Simulation summary

| compound | space group | observed | theory | result |
|---|---|---|---|---|
| SnCa2O4 | Pbam | - | an optimally tuned hybrid (PBE-based) | tuned short-range Fock exchange fraction α 25.1 %; spread Ω of the Wannier function used in the optimal tuning 1.05 Å² |
| PdCa2O4 | I4/mmm | - | DFT (r2SCAN) | rigidity modulus 72 GPa; Young modulus 185 GPa |
| chalcopyrite AlAgS2 | - | band gap 3.13 eV (single crystal, room-temperature gap), density 3.94 g/cm³ (chalcopyrite) | hybrid DFT (HSE06) | computed smallest direct gap 3.16 eV; computed band gap with SOC 3.13 eV; volumetric mass density 3.86 g/cm3; formation energy with respect to competing phases -93 meV/atom |
| Sc4Al4O11 | P1 | - | hybrid DFT (HSE06) | computed smallest direct gap 2.73 eV |